Computed values

- Pu₃Ga (space group P4mm, No. 99): PET-OMat-S (machine-learned potential) E_f -0.20 eV/atom [expt.: Pu3Ga (Pm-3m): formation enthalpy -158.2 kJ/mol (solution calorimetry)]
- Ca₂ZrPbO₆ (space group P2₁/c, No. 14): WC (remark: doubtful: it includes the strain energy of another functional's geometry) E_f -2.65 eV/atom
- Sn₄SSe₂Te (space group R3m, No. 160): LDA E_f -0.36 eV/atom
- TaNb2WC4 (space group R-3m), R-3m order with 20% unlike pairs: OFR2 (remark: doubtful: it includes the strain energy of another functional's geometry) E_f -0.48 eV/atom